Calculated properties

## Ba2ScTaO6 in No. 123
HSEsol results
calculated minimum direct band gap: 2.394 eV
lab value: Ba2ScTaO6 (Fm-3m): band gap 4.66 eV (powder, diffuse reflectance)

## Ti5CN4 in No. 12, shear strain of +0.75% between the [001] and [010] directions
PET-OMat-S (machine-learned potential) results
ΔE vs. the undeformed cell: 0.314 meV per atom
shear stress τ: 1.356 GPa

## MgI2, freestanding sheet, uniaxial ΔL/L0 = +1.6% along the in-plane direction orthogonal to a shortest lattice vector
HSE06@PBE results
electron affinity (EA): 2.40 eV

## LiNa2CuSe2 in No. 187, under biaxial strain of +0.5% in the (0001) plane
PW91 results
calculated minimum direct band gap: 0.444 eV

## BaPbSn2O6 in P4/mmm
GGA-PBE results
remark: without LO-TO splitting
ω_max(Γ): 681 cm-1

## NaNbO3 in R3m, +2.4% biaxial strain in the (0001) plane
PBE0 results
calculated energy gap: 4.54 eV
lab value: unstrained NaNbO3 (Pbcm): band gap 3.48 eV

## PbCdSe2 in P3m1
r2SCAN+rVV10 results
calculated energy gap: 1.18 eV

## rocksalt InSe
r2SCAN+D3(BJ) results
remark: doubtful: it includes the strain energy of another functional's geometry
energy relative to the C2/m phase: 84.76 meV per atom

## Sb2WO6 in No. 41
PET-OMAD-S (machine-learned potential) results
incompressibility: 75 GPa

## ordered Mg0.5Zn0.5O in No. 8
GGA-PBEsol results
calculated energy gap: 1.96 eV
lab value: Mg0.5Zn0.5O (alloy): band gap 4.5 eV (film)

## Na3AuH4O4 in No. 8
GGA-PBEsol results
E_f: -1.04 eV/atom

## Hf5ZrN6 in P-62m, +2.25% uniaxial strain along [0001]
GGA-PBE results
volume per atom: 12.0 Å³/atom

## GeSiN2O in No. 8
HSEsol results
calculated energy gap: 4.81 eV

## TiMo2TaTe8 in Pmm2
rVV10 results
DOS within ~0.4 eV of EF: 0.650 states/eV per atom

## ordered CdS0.75Se0.25 in No. 8, under biaxial strain of -4.5% in the (001) plane
HSE06@PBE results
calculated energy gap: 1.61 eV

## NbW2Mo in Pmmm
PET-OMat-S (machine-learned potential) results
volume per atom: 16.5 Å³/atom

## HfNb2CN2 in P3m1
MACE-MPA-0 (machine-learned potential) results
volume per atom: 11.3 Å³/atom

## Ag5As in No. 155
GGA-PBEsol results
D_calc: 10.01 g cm⁻³
mean distance to the closest neighbouring atom: 2.856 angstrom
a: 5.035 angstrom
cell length c: 13.92 angstrom
Ag-site bond length averaged over the 12 nearest neighbours: 2.885 angstrom

## Au3Cu5O4 in No. 5
PBEsol+D3(BJ) results
remark: doubtful: it includes the strain energy of another functional's geometry
E_f: -0.06 eV/atom

## PtNiSi4 in No. 166
PET-OMat-S (machine-learned potential) results
volume per atom: 14.9 Å³/atom

## ordered GaSe0.5S0.5, freestanding sheet
r²SCAN results
lowest optical-branch frequency at the BZ center (negative for an imaginary mode): 65.48 cm-1

## 4H-Ag in P63/mmc, +1.2% biaxial strain in the (0001) plane
GGA-PBEsol results
remark: doubtful
ΔE vs. the undeformed cell: 2.469 meV per atom

## PtGe in No. 198
GGA-PBEsol results
D_calc: 13.84 g cm⁻³
mean distance to the closest neighbouring atom: 2.562 angstrom
a: 5.046 angstrom
Pt-site bond length averaged over the 13 nearest neighbours: 2.943 angstrom

## MoCoNi2 in No. 216
GGA-PBEsol results
DOS within ~0.2 eV of EF: 1.173 states/eV per atom
mean Fermi velocity ⟨vF⟩: 1.810 10⁵ m/s
spin polarization around the Fermi energy: 19.94 %
maximum spin magnetic moment on a single atom: 0.692 Bohr magnetons